Within r2SCAN+U, NiBa2F6 (I4/mmm) is found to have a total magnetic moment per atom of 0.00 μB/atom.
TaTi5C4 (C2/m) was studied in r²SCAN, where its total magnetic moment per atom equals 0.00 μB/atom.
Within r²SCAN, Sr2YRuO6 (P21/c) is found to have a total magnetic moment per atom of 0.00 μB/atom.
Fe(H2PO4)2·2H2O (P21/c) was studied in r2SCAN+U+rVV10, where its total magnetic moment per atom equals 0.00 μB/atom.
ScNi2SbO6 (R3) was studied in r2SCAN+U, where its total magnetic moment per atom equals 0.00 μB/atom.
TiMoN2 (P4/mmm) was studied in r²SCAN, where its total magnetic moment per atom equals 0.00 μB/atom.
Within r²SCAN, CuGdO2 (P63/mmc) is found to have a total magnetic moment per atom of 0.00 μB/atom.
NiCrCaAs2 (I-4m2) was studied in r²SCAN, where its total magnetic moment per atom equals 0.40 μB/atom.
FeBi3O6 (Cmc21) was studied in r2SCAN+U, where its total magnetic moment per atom equals 0.00 μB/atom.
Within r2SCAN+U, MnSr2O3Cl (P4/nmm) is found to have a total magnetic moment per atom of 0.57 μB/atom.
Within r2SCAN+rVV10, AlCuCaBa (R3m) is found to have a total magnetic moment per atom of 0.15 μB/atom.
Cu6YO8 (Fm-3m) was studied in r²SCAN, where its total magnetic moment per atom equals 0.06 μB/atom.
Within r2SCAN+rVV10, AlPtCaBa (R3m) is found to have a total magnetic moment per atom of 0.18 μB/atom.
Within r2SCAN+U, BaV2P4O14 (P-1) is found to have a total magnetic moment per atom of 0.19 μB/atom.
MnV3(PO4)4 (Pm) was studied in r²SCAN, where its total magnetic moment per atom equals 0.42 μB/atom.
β-MnO2 was studied in r2SCAN+U, where its total magnetic moment per atom equals 0.00 μB/atom.
Within r2SCAN+U, NiMnF6 (R-3) is found to have a total magnetic moment per atom of 0.62 μB/atom. Experimentally, it has a saturation moment per atom of 0.569 μB (LiSbF6 type, 4.2 K, magnetization vs 1/H).
Mg5CuO6 (C2/m) was studied in r²SCAN, where its total magnetic moment per atom equals 0.00 μB/atom.
Cr2P (P-62m) was studied in r²SCAN, where its total magnetic moment per atom equals 0.32 μB/atom.
Cu2Sb-type FeMnAs was studied in r²SCAN, where its total magnetic moment per atom equals 0.93 μB/atom.
Within r2SCAN+U, GaCeO3 (Pnma) is found to have a total magnetic moment per atom of 0.20 μB/atom.
InEu2 (Pnma) was studied in r²SCAN, where its total magnetic moment per atom equals 0.00 μB/atom. When it is measured, the saturation moment per atom is 4.8 μB (saturation magnetisation).
Within r²SCAN, BiFeIrO6 (P-31c) is found to have a total magnetic moment per atom of 0.11 μB/atom.
α-TiO was studied in r²SCAN, where its total magnetic moment per atom equals 0.00 μB/atom.
Within r2SCAN+rVV10, IrCl6F2 (P21/c) is found to have a total magnetic moment per atom of 0.00 μB/atom.
Mn3Sr4O10 (Cmce) was studied in r2SCAN+U, where its total magnetic moment per atom equals 0.00 μB/atom.
Fe5NiO8 (R-3m) was studied in r²SCAN, where its total magnetic moment per atom equals 0.43 μB/atom.
Within r2SCAN+rVV10, La6CN2 (C2/m) is found to have a total magnetic moment per atom of 0.10 μB/atom.
VTi2Se6 (C2/m) was studied in r2SCAN+rVV10, where its total magnetic moment per atom equals 0.00 μB/atom.
FeBiO4 (I41md) was studied in r²SCAN, where its total magnetic moment per atom equals 0.00 μB/atom.
Within r2SCAN+rVV10, BiPtYb (F-43m) is found to have a total magnetic moment per atom of 0.00 μB/atom.
Within r²SCAN, IrCoSr3O6 (R-3c) is found to have a total magnetic moment per atom of 0.36 μB/atom.